DFT results

Calculations on intermetallic AgCu3In2 (P3m1, trigonal) with r²SCAN yield a density of 8.825 g/cm³, a mean distance to the nearest neighbour of 2.647 Å, a lattice constant a of 2.985 Å, a lattice constant c of 12.88 Å and a mean distance from the In site to its 12 nearest neighbours of 2.913 Å.
Calculations on Zn4CdS2Te3 (R3m, rhombohedral) (-0.8% (10-10) biaxial strain) with HSE yield a lowest optical phonon at the zone centre (negative if imaginary) of 28.71 cm⁻¹.
With vdW-DF-cx, we obtain for NaLiCdSnTe4 (I-4) an energy of formation of -0.47 eV/atom.
Calculations on intermetallic Nb2Ta (C2/m, monoclinic) (uniaxial strain ε = +0.5% along [100]) with HSE yield a volume of 17.9 Å³/atom.
With r²SCAN, we obtain for IrB (Cmcm) a density of states within about 0.2 eV of the Fermi level of 0.112 states/eV per atom, a Drude plasma energy (mean over directions) of 3.689 eV, a resistivity times mean free path, ρλ (mean over directions) of 29.20 10⁻¹⁶ Ω m² and an energy relative to the P4/nmm structure of -44.75 meV/atom.
Calculations on intermetallic ScTiFe4 (F-43m, cubic) with LDA (VWN) (remark: doubtful) yield a density of states within about 0.2 eV of the Fermi level of 0.873 states/eV per atom, a spin polarisation near the Fermi level of 16.56 % and a largest spin moment on one atom of 1.798 μB.
Calculations on the yttrium scandium copper germanide YScCu2Ge2 (P3m1, trigonal) with r²SCAN yield a density of states within about 0.2 eV of the Fermi level of 0.174 states/eV per atom.
Calculations on the strontium calcium sulfide SrCaS2 (R-3m, rhombohedral) (+1% (10-10) biaxial strain) with PBEsol on HSE06 bands with spin–orbit coupling yield an electron mobility at 300 K (mean over directions) of 57.55 cm²/(V s), an electron mobility at 300 K (in the strained plane, on average) of 57.57 cm²/(V s) and an electron mobility at 300 K (normal to the strained plane) of 57.49 cm²/(V s).
With r²SCAN, we obtain for Al3P2As (C222, orthorhombic) a hole mass (harmonic mean over directions) of 0.331 m_e.
In experiments on AlN (F-43m), the smallest direct gap is 5.93 eV (film, spectroscopic ellipsometry). Calculations on AlN (Fm-3m) (+2.4% shear strain between [110] and [001]) with LDA yield a calculated smallest direct gap of 5.808 eV.
In the lab, unstrained BN (3-layer polytype, R3m) shows an optical gap of 5.95 eV (8 K, micro-photoluminescence). With HSE, we obtain for r-BN (uniaxial strain ε = -1.5% along [11-20]) a calculated band gap of 5.35 eV.
With AM05+SOC, we obtain for B19 AuTi martensite (-3% (100) biaxial strain) a calculated band gap of 0.00 eV.
With GGA-PBEsol, we obtain for Zr2PdNiCu2In2 (P-4m2) a volume of 16.1 Å³/atom.
Calculations on the titanium ruthenium silicide TiRu5Si4 (P4/mmm, tetragonal) with r2SCAN+D3(BJ)-ATM yield a density of states within about 0.2 eV of the Fermi level of 0.267 states/eV per atom.
Calculations on B2PN (P-4m2, tetragonal) with GFN1-xTB (tight binding) yield a volume of 8.9 Å³/atom.
Calculations on Ba2La2S3OCl2 (Pm, monoclinic) with GGA-PBEsol yield a mean distance from the Ba site to its first shell of neighbours of 2.931 Å.
With HSE, we obtain for Ge2Sn4SiC (Amm2) (+0.8% uniaxial strain along [100]) a density of states within about 0.2 eV of the Fermi level of 0.105 states/eV per atom, an energy relative to the unstrained cell of 0.387 meV/atom and a uniaxial stress, positive in tension of 0.585 GPa.
In experiments on GaCo (Pm-3m), the volume is 11.98 Å³/atom (diffraction). Calculations on β-GaCo with HSE yield a volume of 11.4 Å³/atom.
With HSE, we obtain for AuIn5 (P4/mmm) a calculated band gap of 0.00 eV.
With SG4, we obtain for CdCaOS (P6_3mc, hexagonal) (in the CaCdOSe lattice) (remark: without LO-TO splitting) a top optical phonon of 502 cm-1.
Experimentally, unstrained CsNO3 (P31) has a volume of 18.00 Å³/atom (diffraction). Calculations on CsNO3 (Pmmn, orthorhombic) (+1% (100) biaxial strain) with PET-MAD-S 1.6 (machine-learned potential) yield a volume of 17.8 Å³/atom.
Calculations on the lutetium aluminum oxide Lu6Al2O (Fm-3m, cubic) with GGA-PBEsol (remark: without LO-TO splitting) yield a top optical phonon of 377 cm-1.
With r²SCAN, we obtain for intermetallic Au4Al3 (I4/mmm, tetragonal) (+5.4% [110]/[001] shear strain) a lowest optical phonon at the zone centre (negative if imaginary) of 39.86 cm⁻¹.
Calculations on intermetallic FeIr2Mg3 (P4/mmm, tetragonal) with BEEF-vdW (remark: not the ground state; without LO-TO splitting) yield a top optical phonon of 345 cm-1.